Simulation summary

## orthorhombic Hf4MnRu3 [#47]
r2SCAN results
formation energy: -0.65 eV per atom

## ZrTaGa [Ima2]
r2SCAN results
formation energy: -0.40 eV per atom

## Y3NbRu4 [P4/mmm]
r2SCAN results
formation energy: -0.34 eV per atom

## B2 PdCu
r2SCAN results
formation energy: -0.12 eV per atom
experiment: formation enthalpy -25.3 kJ/mol